First-principles data

Pt₃Ti₂Ca in P4/mmm / SevenNet-0 (machine-learned potential) (remark: doubtful: it relaxed to a cell whose proportions differ from the given one's by over 8%) / E_f -0.95 eV per atom
YbPdAu4 in F-43m / DFT-r2SCAN (remark: without LO-TO splitting) / highest-frequency Γ mode without LO–TO splitting 233 cm-1
monoclinic ZrO2 in P21/c / DFT-HSE06 / computed direct gap Eg,dir 5.258 eV; vs measured: smallest direct gap = 5.3 eV (monoclinic, electron energy loss spectroscopy)
Zr3Te in Pm-3m / MACE-MPA-0 (machine-learned potential) / min. optical phonon freq. at Γ (imag. as negative) 124.2 cm-1
SrClBr in R-3m, +1% biaxial strain in the (11-20) plane, other dimensions held / DFT-HSE06 / computed direct gap Eg,dir 6.116 eV
ZnWO4 in P2/c, +2.4% uniaxial strain along [001] / DFT-HSE06 / computed Eg 4.41 eV
Hf₃Sb in Pm3̄m / DFT (LDA) / atomic volume 20.2 A^3/atom
KFrI₂ in R3̄m, +1.5% biaxial strain in the (0001) plane / HSE06+BSE / BSE refractive index at 589 nm 1.937
V₂Sr₂O₇ in C2/m / DFT-PBEsol / bulk elastic modulus 64 GPa
GaInPdBa in R3m / DFT-r2SCAN / min. optical phonon freq. at Γ (imag. as negative) 71.60 cm-1
Ti3MoIr2 in Cmmm, -0.5% biaxial strain in the (001) plane / DFT-PBEsol / density of states N(E) averaged over approximately EF ± 0.2 eV 0.444 states/eV per atom / strain energy 0.814 meV per atom / mean biaxial stress (tension positive) -1.624 GPa
CoZn₃N in P4/mmm, -2% uniaxial strain along [001] / DFT (LDA) / magnetic moment per atom 0.04 μB/atom
CdSnAg₂Cl₆ in R3 / DFT-PBEsol (remark: without LO-TO splitting) / highest-frequency Γ mode without LO–TO splitting 241 cm-1
SnGaKS₄ in I4̄ / DFT-HSE06 / computed direct gap Eg,dir 3.536 eV; vs measured: SnGaKS4 (cubic, Pa-3): band gap = 2.1 eV
Ti2W2CN in I-4m2 / DFT-PBEsol / atomic volume 12.3 A^3/atom
ScLuCCl₂ in P2/m / MS-PBEl / directionally averaged hole effective mass (harmonic mean) 0.862 m₀